According to MACE-MPA-0 (machine-learned potential), AuGeSb in No. 216 (uniaxial strain ε = +2% along [110]) has a volume of 24 Å³/atom.
At the PBEsol level, Cd4PbS5 in No. 160 shows a volume of 26 Å³/atom.
At the PBEsol level, SrZn4Sb4 in No. 87 shows a density of states within about 0.2 eV of the Fermi level of 0.404 states/eV per atom.
Measurements on unstrained URh2Si2 (I4/mmm) find a volume of 16.10 Å³/atom (diffraction). At the SevenNet-l3i5 (machine-learned potential) level, URh2Si2 in Fmmm (+2.25% biaxial strain in the (110) plane) shows a volume of 17 Å³/atom.
According to r2SCAN, ramsdellite titania (uniaxial strain ε = -2.4% along [001]) (remark: doubtful: the cell may not be fully relaxed) has an energy relative to the unstrained cell of 1.708 meV/atom and a uniaxial stress, positive in tension of -1.494 GPa.
According to PET-OMat-S (machine-learned potential), GdCoAl4 in No. 63 has a bulk modulus of 87 GPa.
At the mBJ level, potassium fluorogermanate (K2GeF6) in No. 164 (+1.2% isotropic strain within the (0001) plane) shows a calculated band gap of 9.3 eV.
At the r2SCAN level, CsScH2P2O8 in P21/c (+1.5% uniaxial strain along [100]) shows an energy relative to the unstrained cell of 0.801 meV/atom and a uniaxial stress, positive in tension of 1.345 GPa.
At the r2SCAN level, BaYBS4 in No. 12 shows a volume of 23 Å³/atom.
At the HISS+SOC level, Zr3Ti3CoSeS in No. 174 shows a volume of 16 Å³/atom.
At the MACE-MPA-0 (machine-learned potential) level, Sn2GeN in No. 194 shows a volume of 19 Å³/atom.
According to HSE06, Ca2ZnSb2 in C2/m has a volume of 28 Å³/atom.
At the HSE06@PBE level, sodium sulphate-III shows a calculated smallest direct gap of 7.219 eV.
According to PBEsol, ordered FeSi0.25Ge0.75 in No. 8 (FM ordering) has a lattice constant a of 11.44 Å, a lattice constant b of 3.848 Å, a lattice constant c of 4.783 Å, a density of 7.618 g/cm³, a mean distance to the nearest neighbour of 2.368 Å and a β of the conventional cell of 103.7 °.
According to PET-OMat-S (machine-learned potential), Mg6BiSbN in No. 216 (+3% isotropic strain within the (001) plane) has an energy relative to the unstrained cell of 4.127 meV/atom and a mean in-plane stress, positive in tension of 1.022 GPa.
According to TASK, Al2Bi2Se5 in No. 164 has a density of states within about 0.2 eV of the Fermi level of 0.275 states/eV per atom.